Calculated properties

Crystal; Space group; Case; Theory; Remark; Result; observed
Ta3MoCo2; Fmm2, #42; -; PBE; -; "lattice constant a 4.922 Å; lattice constant b 8.690 Å; lattice constant c 8.518 Å; density 13.79 g/cm³; mean distance to the nearest neighbour 2.551 Å; shortest distance between two atoms 2.461 Å"; -
GeFe2O4; I41/amd, #141; substitutional Sb on the Ge site, 1 in 4; PBEsol; -; "lattice constant a 5.965 Å; lattice constant c 8.463 Å; mean distance from the doped site to its 4 nearest neighbours 2.059 Å; change in volume per atom 3.753 %"; -
RbLuOS; R3m; -; PBE; -; "lattice constant a 3.683 Å; lattice constant c 21.59 Å"; -
tetragonal BaO2; I4/mmm; -; PBE; -; "lattice constant a 3.849 Å; lattice constant c 6.967 Å"; a = 3.811, c = 6.822 Å (diffraction)
Sr3Sc2Cu2O5S2; I4/mmm, #139; substitutional As on the S site, 1 in 4; PBEsol; -; "lattice constant a 4.045 Å; lattice constant c 25.93 Å; mean distance from the doped site to its 4 nearest neighbours 2.426 Å; change in volume per atom 1.663 %"; -
MoReSn2S8; Pmm2; Bi substituting for Sn (site 2 of 2), 1 in 4; PBE+D3(BJ); -; "lattice constant a 3.320 Å; lattice constant b 11.74 Å; lattice constant c 6.274 Å; mean distance from the doped site to its 6 nearest neighbours 2.737 Å; change in volume per atom 1.210 %"; -
Lu2In3N5; Immm; -; PBE; -; "lattice constant a 3.348 Å; lattice constant b 4.767 Å; lattice constant c 16.57 Å; density 9.598 g/cm³; mean distance to the nearest neighbour 2.350 Å; shortest distance between two atoms 2.341 Å"; -
Ti; P6/mmm, #191; -; PBEsol; -; "lattice constant a 4.513 Å; lattice constant c 2.796 Å; density 4.833 g/cm³; mean distance to the nearest neighbour 2.669 Å; shortest distance between two atoms 2.606 Å"; "a = 4.625, c = 2.813 Å (ω, hP2, metastable, decompressed); Ti (P63/mmc): density = 4.5 g/cm³ (wire)"
cubic CsCdBr3; -; substitutional Au on the Cd site, 25% Au; r2SCAN; -; "lattice constant a 5.574 Å; mean distance from the doped site to its 6 nearest neighbours 2.766 Å; change in volume per atom 1.536 %"; -
alpha-quartz GeO2; P3121, #152; -; PBE; -; "lattice constant a 5.088 Å; lattice constant c 5.767 Å; density 4.031 g/cm³; mean distance to the nearest neighbour 1.766 Å; mean distance from Ge to its 4 nearest neighbours 1.768 Å"; a = 4.987, c = 5.652 Å (alpha-quartz type, 300 K, diffraction), density = 4.228 g/cm³ (hexagonal, α-quartz type)
MoTiSe2Te2; P3m1, #156; substitutional Bi on the Se site (next to 3 Ti), 1 in 8; r2SCAN+D3(BJ); -; "lattice constant a 3.498 Å; lattice constant c 13.63 Å; mean distance from the doped site to its 3 nearest neighbours 2.884 Å; change in volume per atom 1.314 %"; -
Ca3BN3; P4/mmm, #123; substitutional C on the N site (next to 1 B), 1 in 12; PBEsol; -; "lattice constant a 3.510 Å; lattice constant c 8.112 Å; mean distance from the doped site to its nearest neighbour 1.427 Å; change in volume per atom -0.034 %"; -
beta-brass (CuZn); Pm-3m, #221; substitutional Hf on the Zn site, 1 in 16; PBEsol; -; "lattice constant a 2.937 Å; mean distance from the doped site to its 8 nearest neighbours 2.634 Å; change in volume per atom 2.624 %"; -
AgCuS; Cmcm, #63; substitutional Pb on the Ag site, 1 in 8; PBEsol; -; "lattice constant a 3.888 Å; lattice constant b 6.572 Å; lattice constant c 8.189 Å; mean distance from the doped site to its 2 nearest neighbours 2.914 Å; change in volume per atom -1.092 %"; -
Y2AlSi2; Immm, #71; -; r2SCAN; -; "lattice constant a 4.077 Å; lattice constant b 5.710 Å; lattice constant c 8.750 Å"; a = 4.05, b = 5.748, c = 8.663 Å (single crystal, single-crystal X-ray diffraction, on the paper's own axes)
GaP; I-4m2; Ge substituting for P, under +2.4% of biaxial strain in the (001) plane, 1 in 16; PBE; -; "lattice constant a 3.985 Å; lattice constant c 5.422 Å; mean distance from the doped site to its 4 nearest neighbours 2.447 Å; change in volume per atom 0.510 %"; -
1T-NiTe2; P-3m1, #164; -; PBE; -; "lattice constant a 3.886 Å; lattice constant c 5.332 Å; density 7.475 g/cm³; mean distance to the nearest neighbour 2.598 Å; shortest distance between two atoms 2.598 Å"; a = 3.843, c = 5.265 Å (melonite), density = 7.35 g/cm³ (melonite, average value)
TiWC; P3m1; -; PBE; -; "lattice constant a 3.010 Å; lattice constant c 4.833 Å; density 10.67 g/cm³; mean distance to the nearest neighbour 2.122 Å; shortest distance between two atoms 2.116 Å"; -
ZrTi3O8; P2, #3; substitutional N on the O site (site 3 of 4), 1 in 16; PBEsol; -; "lattice constant a 4.659 Å; lattice constant b 5.560 Å; lattice constant c 4.990 Å; mean distance from the doped site to its 3 nearest neighbours 2.030 Å; change in volume per atom 0.977 %"; -
CoSbS; P213; -; PBE; -; "lattice constant a 5.844 Å; density 7.082 g/cm³; mean distance to the nearest neighbour 2.395 Å; shortest distance between two atoms 2.329 Å"; a = 5.844 Å (ullmannite type, 298 K, high-pressure modification), density = 7.08 g/cm³ (ullmannite type, high-pressure modification, 298 K, X-ray density)
Si2GeSn; P-4m2, #115; -; PBE; -; "lattice constant a 4.125 Å; lattice constant c 5.852 Å"; -
Cd3Ga2SnO8; Cm, #8; substitutional N on the O site (site 4 of 8), 6.25% N; LDA; -; "lattice constant a 18.02 Å; lattice constant b 3.311 Å; lattice constant c 5.902 Å; mean distance from the doped site to its 4 nearest neighbours 2.074 Å; change in volume per atom 0.170 %"; -
Ca2SeTe; R3m; Br substituting for Se, 25% Br; r2SCAN; doubtful; "lattice constant a 4.848 Å; lattice constant c 23.70 Å; mean distance from the doped site to its 4 nearest neighbours 3.093 Å; change in volume per atom 1.264 %"; -
B3 AlP; -; substitutional Pb on the Al site, 1 in 16; PBEsol; -; "lattice constant a 5.512 Å; mean distance from the doped site to its 4 nearest neighbours 2.655 Å; change in volume per atom 2.270 %"; -